Q: What does r2SCAN meta-GGA give for Zr₄O (P6₃/mmc)?
A: The bulk modulus is 127 GPa.

Q: What does HSE06 hybrid DFT give for HfTaO₃N (P2₁)?
A: The volume is 11 Å³/atom.

Task: estimate the r2SCAN meta-GGA result for Zr₈Ge₈Sb₃AsTe₄ (Cmm2).
Answer: density 7.37 g/cm³, energy above competing phases 26 meV/atom, cohesive energy 4.78 eV/atom and states at Fermi level 0.28 per eV per atom

Q: What does r2SCAN meta-GGA give for Tl₃Ni₆S₈ (Amm2)?
A: The magnetic moment is 0.0 μB/atom.

Task: estimate the r2SCAN meta-GGA result for Ti₄Hg₂Zn₃ (I4/mmm) (remark: the magnetic order is undecided).
Answer: largest atomic moment 0.83 μB, magnetisation 0.00 T, size of the spin polarisation at Fermi level 0.00 % and lead of parallel spins over the best other order -5 meV per magnetic atom

Task: estimate the r2SCAN meta-GGA result for Ba2Zr2CdAl7 (P-3m1).
Answer: magnetic moment 0.0 μB/atom

Task: estimate the vdW-DF-cx result for orthorhombic BiSbSe₃ (Pnma).
Answer: volume 27 Å³/atom

Task: estimate the r2SCAN meta-GGA result for PaMn2 (Cmcm).
Answer: volume 18 Å³/atom

Q: What does DFT-LDA give for h-BN-type ZnO (P63/mmc)?
A: The bulk modulus is 166 GPa.
Experimentally, ZnO (P63mc) has a bulk modulus of 139.4 GPa (adiabatic).

Q: What does r2SCAN meta-GGA give for Tm6Ni3Zn2 (Imm2)?
A: The formation energy is -0.4 eV/atom.

Q: What does r²SCAN+rVV10 give for CuPF6 (R-3)?
A: The density is 3.89 g/cm³, the energy above competing phases is 78 meV/atom and the cohesive energy is 4.01 eV/atom.

Task: estimate the r2SCAN meta-GGA result for the (100) surface of TiV₂Tc₂ (I4/mmm).
Answer: surface energy 3.2 J/m2

Q: What does r2SCAN meta-GGA give for the (001) surface of NiPb (P4/nmm)?
A: The work function is 4.2 eV.

Task: estimate the r2SCAN meta-GGA result for Cu₂Mg₁₀Zn₁₃Te₂₄ (Pm).
Answer: bulk modulus 44 GPa

Q: What does r²SCAN+rVV10 give for Sr₂N (R3̄m)?
A: The magnetic moment is 0.0 μB/atom.

Q: What does HSE06 hybrid DFT give for PtP₄F₁₂ (I4̄3m)?
A: The theoretical band gap is 6.4 eV.

Q: What does HSE06 hybrid DFT give for CdAl₂P₄H₄ (I4̄) (carriers: holes)?
A: The hole mass in HSE06, in the lightest direction is 0.93 mₑ, the hole mass in HSE06, in the heaviest direction is 0.95 mₑ, the assured density-of-states mass of the holes in HSE06 is 1.35 mₑ, the complexity factor of the holes in HSE06 is 1.7, the assured complexity factor of the holes in HSE06 is 1.7 and the least vertical distance from the holes' band to the next, near its edge, in HSE06 is 0.04 eV.

Q: What does r2SCAN meta-GGA give for barytocalcite BaCa(CO₃)₂?
A: The bulk modulus is 64 GPa.
As measured, BaCa(CO3)2 (P21/m) has a bulk modulus of 57 GPa (barytocalcite, monoclinic, single crystal, 300 K, high-pressure single-crystal and powder XRD).

Q: What does r²SCANh give for Ag₂₃SbBAs₇S₃₂ (Cm)?
A: The magnetic moment is 0.0 μB/atom.

Task: estimate the HSEsol result for LiGdHg₁₆Be₂Se₂₀ (P4̄).
Answer: largest atomic moment 7.01 μB and magnetisation 0.08 T

Task: estimate the r²SCAN+U result for PbTi2O6 (C2/m).
Answer: bulk modulus 159 GPa

Q: What does r2SCAN meta-GGA give for the (110) surface of BiInO4 (P2/c)?
A: The surface energy is 1.0 J/m2.

Task: estimate the r²SCAN+rVV10 result for HfTa2Ge (P42/n).
Answer: magnetic moment 0.0 μB/atom

Task: estimate the r2SCAN meta-GGA result for the (110) surface of tetragonal WSi₂ (I4/mmm).
Answer: work function 4.2 eV
As measured, WSi2 (I4/mmm) has a work function of 4.7 eV (300 K).